Calculated properties

compound  symmetry  case  method  K0 [GPa]  expt.
HfTaNbC3  P3m1  -  MACE-MPA-0 (machine-learned potential)  331  -
CsCl-type ZnY  -  -  PET-OMat-S (machine-learned potential)  55  bulk modulus 62 GPa
vanadium carbide (VC)  #225  at the lattice parameters of TaC  DFT-PBEsol  109  -
ordered Ga0.125Al0.875P  #6  -  DFT-PBEsol  87  -
NbN  Fm-3m  -  DFT-PBEsol  338  bulk modulus 292 GPa (single crystal, from measured single-crystal elastic constants)
Hg3SnS2Te2  P4/mmm  -  PET-OMat-S (machine-learned potential)  48  -
lead manganese selenide (PbMnSe2)  #141  -  SevenNet-0 (machine-learned potential)  67  -
B2 HfPt  Pm-3m  -  DFT-PBE  186  -
ordered Mg0.75Zn0.25Se  #166  -  PET-OMat-S (machine-learned potential)  60  -
ZrSiC2  #156  -  SevenNet-0 (machine-learned potential)  191  -
C-type Lu2Si2O7  -  -  CHGNet 0.3.0 (machine-learned potential)  145  -
ordered Mg0.5Hg0.5Se0.5Te0.5  #160  -  MACE-MPA-0 (machine-learned potential)  37  -
intermetallic Fe6CoNi5  #123  -  MEAM (force field)  185  -
Nb6As5P  #5  -  DFT-PBEsol  182  -
Ga2AlN2P  P3m1  -  MACE-MPA-0 (machine-learned potential)  107  -
ordered Hf0.5Zr0.5GeO4  #8  -  MACE-MPA-0 (machine-learned potential)  167  -